DFT results

Formula & Symmetry & System & Functional & Remark & Result & expt. \\
\hline
AgCuF$_6$ & R$\bar{3}$ & biaxially strained by +1.2% in the (11$\bar{2}$0) plane & HISS & - & highest spin moment of any atom 1.326 μB; strain energy 1.219 meV atom⁻¹; ⟨σ$_∥$⟩ (tension positive) 1.274 GPa & - \\
Sr$_2$Mn$_2$OTe$_2$F$_2$ & I4/mmm & uniaxially strained by -1.5% along [110], zero transverse strain & LDA+U & - & highest spin moment of any atom 4.469 μB & - \\
MnWF$_6$ & R$\bar{3}$ & - & MS-B86bl & - & highest spin moment of any atom 4.596 μB & - \\
TbSBr & Pmmn & - & HSE06+D3(BJ) & not the ground state & highest spin moment of any atom 5.990 μB & - \\
Mn$_2$F$_3$I & Cm & - & HSE06+D3 & not the ground state & highest spin moment of any atom 4.585 μB & - \\
Li$_3$RhO$_4$ & Cmmm & biaxially strained by -1% in the (010) plane & r2SCAN+D3(BJ) & - & highest spin moment of any atom 0.916 μB; strain energy 1.121 meV atom⁻¹; ⟨σ$_∥$⟩ (tension positive) -2.145 GPa & - \\
Ba$_2$CrTaSO$_5$ & I4mm & - & WC & not the ground state & highest spin moment of any atom 2.677 μB & - \\
Cu$_2$CrScO$_4$ & C2/m & - & HSEsol & - & highest spin moment of any atom 2.890 μB & - \\
Ba$_2$SrNiO$_4$ & C2/c & - & PBEsol+SOC & - & highest spin moment of any atom 1.251 μB; largest absolute orbital contribution to an atom's magnetic moment 0.112 μB & - \\
MnCd3Se4 & P-42m & on the lattice of MnHg3Se4 & HISS & - & highest spin moment of any atom 4.614 μB & - \\
hexagonal Gd$_2$O$_3$ & P$\bar{3}$m1 & shear strain of +1.12% between the [1$\bar{1}$00] and [0001] directions & HSE06 hybrid DFT & - & highest spin moment of any atom 6.921 μB; strain energy 0.437 meV atom⁻¹; shear stress σ$_s$ 0.880 GPa & - \\
NaTbO$_2$ & I4$_1$/amd & biaxially strained by +1% in the (001) plane & HSE06 hybrid DFT & - & highest spin moment of any atom 5.883 μB & - \\
TiNbF6 & Fm-3m & - & WC & - & highest spin moment of any atom 0.924 μB & - \\
α-O & C2/m & P = 6 GPa & r2SCAN+D3(BJ)+SOC & - & highest spin moment of any atom 0.831 μB; largest absolute orbital contribution to an atom's magnetic moment 0.001 μB & - \\
MnF$_3$ & R$\bar{3}$c & using the CoF$_3$ cell parameters & HSE06 hybrid DFT & - & highest spin moment of any atom 3.891 μB & unstrained MnF3 (monoclinic, C2/c): ordered moment = 4 μB (for Mn, 4.2 K) \\
CuSe$_2$O$_5$ & C2/c & - & rVV10 & not the ground state & highest spin moment of any atom 0.599 μB & ordered moment = 0.52 μB (for Cu, at 6 K, by neutron diffraction, on a single crystal) \\